Simulation summary

compound & space group & case & functional & remark & result & measured \\
\hline
BaSr5O6 & P-62m & - & r2SCAN meta-GGA & - & mean clamped-ion dielectric constant 3.735; static refractive index n(0) averaged over directions 1.933; refractive index difference n$_e$ − n$_o$ 0.034 & - \\
NbW$_3$ & Immm, no. 71 & at 8 GPa & BLYP & - & mean density of states in a window of roughly ±0.2 eV centred on E$_F$ 0.417 states/eV per atom; mean Fermi speed 7.671 10⁵ m/s & - \\
TaW$_6$ & R-3m, no. 166 & - & DFT (PBEsol) & - & elastic tensor component C$_{33}$ 492.2 GPa; elastic tensor component C$_{44}$ 156.4 GPa; ν$_H$ 0.292; aggregate compressional wave velocity V$_P$ 5.136 km s⁻¹; polycrystalline shear wave velocity 2.783 km s⁻¹; Debye characteristic temperature from elastic data 367.6 K & - \\
TiVW$_6$ & P4/mmm, no. 123 & - & r2SCAN+SOC & - & cell volume per atom 15.5 Å^3/atom & - \\
Cs$_4$AuCuAs$_2$ & C2/m, no. 12 & - & PBEsol+D3(BJ) & - & cell volume per atom 30.5 Å^3/atom & - \\
Lu$_3$Zr$_2$N$_4$ & P-3m1, no. 164 & on the lattice of Y3Zr2N4 & DFT (PBEsol) & - & mean density of states in a window of roughly ±0.2 eV centred on E$_F$ 0.403 states/eV per atom & - \\
NaCl-type SnS & - & - & r2SCAN meta-GGA & doubtful: the cell's symmetry or starting geometry may have kept it from a lower structure & cell volume per atom 24.5 Å^3/atom & volume = 24.39 Å³/atom (diffraction) \\
MoRuNi$_2$ & Pmm2, no. 25 & - & MACE-MPA-0 (machine-learned potential) & without LO-TO splitting & top zone-centre optical mode 199 cm^-1 & - \\
K$_2$Y$_2$SeS$_3$ & Cm, no. 8 & - & vdW-DF2 & - & enthalpy of mixing ΔH$_{mix}$ from the P-3m1 end members KYS$_2$ and KYSe$_2$ 5.022 meV atom⁻¹ & - \\
RbBrCl2 & R-3m & - & HSE06 hybrid DFT & - & cell volume per atom 32.4 Å^3/atom & - \\
BaCa$_2$La & P4/mmm, no. 123 & - & DFT (PBEsol) & - & Debye characteristic temperature from elastic data 162.2 K & - \\
Be$_3$Cd$_3$Se$_2$Te$_4$ & P3m1, no. 156 & - & PET-MAD-S 1.6 (machine-learned potential) & - & cell volume per atom 26.8 Å^3/atom & - \\